Calculated properties

Crystal, Symmetry, System, Method, Remark, Result, measured
IrTeCl, P3m1, -, r²SCAN+rVV10, -, m_h* (harmonic average over directions) 1.009 m_0, -
Ca2Pt3Si, R-3m, -, GGA-PBEsol, -, lowest zone-centre optic mode frequency (negative when imaginary) 78.07 cm-1, -
B2AsSb, R3m, -, GGA-PBEsol, -, heat of formation 0.24 eV/atom, -
Zn3SnS2Se2, Cmmm, -, mTASK, -, computed bandgap energy 0.00 eV, -
PbCdSn2Se4, Pmmm, +3.38% shear strain between [100] and [010], r²SCAN, -, mean nearest-neighbour distance 2.926 Å; min. Sn–1NN distance 2.944 Å; first-shell Sn bond distance (max.) 3.021 Å, -
MoNi2, P6/mmm, -, r²SCAN, -, average volume per atom 12.0 Å3/atom, -
RhSn2, Fm-3m, -, r²SCAN, -, average volume per atom 21.3 Å3/atom, RhSn2 (I4/mcm): volume = 19.25 Å³/atom (diffraction)
AsNS2F6, C2/m, at 1 GPa, r²SCAN+D3(BJ), -, average volume per atom 14.7 Å3/atom, -
Cs2PuBrCl5, Cm, -, HSE06+SOC, -, computed bandgap energy 2.76 eV, -
Na2AgAsSe4, I-4, -, MACE-MPA-0 (machine-learned potential), -, heat of formation -0.50 eV/atom, -
Ca2NI, P63/mmc, +1% biaxial strain in the (10-10) plane, LDA, -, E_strain 1.653 meV atom⁻¹; average of the two in-plane principal stresses (tension taken as positive) 1.213 GPa, -
Au3AlGa2O6, C2/m, -, GW (G₀W₀@r²SCAN), -, computed E_g^dir 1.653 eV, -
HfCuSn, P63mc, +1% uniaxial strain along [1-100], GGA-PBEsol, -, density of states N(E) averaged over approximately E_F ± 0.2 eV 0.378 states/eV per atom; E_strain 0.864 meV atom⁻¹; tension-positive uniaxial stress 1.576 GPa, -
Ba3HfTiSnO9, P3m1, -, BLYP, -, computed bandgap energy 2.77 eV, -
Mo2WRu3Ni6, C2/m, -3.6% biaxial strain in the (001) plane, r²SCAN+SOC, -, density of states N(E) averaged over approximately E_F ± 0.4 eV 0.808 states/eV per atom; E_strain 63.39 meV atom⁻¹; average of the two in-plane principal stresses (tension taken as positive) -24.13 GPa, -
1T-ZrTe2, -, +4.5% uniaxial strain along [1-100], LDA, -, lowest zone-centre optic mode frequency (negative when imaginary) 102.9 cm-1, -
ordered RbCd0.5Zn0.5As, P-6m2, -, BEEF-vdW, -, heat of formation -0.42 eV/atom, -
ZrTaV10, C2/m, -, GGA-PBEsol, -, heat of formation 0.09 eV/atom, -
Nb4Rh, R-3m, -, GGA-PBEsol, -, average volume per atom 16.6 Å3/atom, -
Rh2NiAl3, P4/mmm, -, r²SCAN, -, heat of formation -0.99 eV/atom, -
MgPd3Ag2, P-3m1, -, WC, doubtful: it includes the strain energy of another functional's geometry, heat of formation -0.31 eV/atom, -
Ga2GeTe, I-42d, at 4 GPa, HSE, -, computed E_g^dir 1.427 eV, -
wurtzite AlN, P63mc, -, HSE, -, computed E_g^dir 5.621 eV, "band gap = 6.2 eV (2H, direct)"
Ga2Te5, I4/m, +2.4% uniaxial strain along [001], DD-r²SCANH+SOC, -, computed E_g^dir 1.599 eV, "Ga2Te5 (I4/m): smallest direct gap = 1.36 eV (film, optical absorption corrected for scattering)"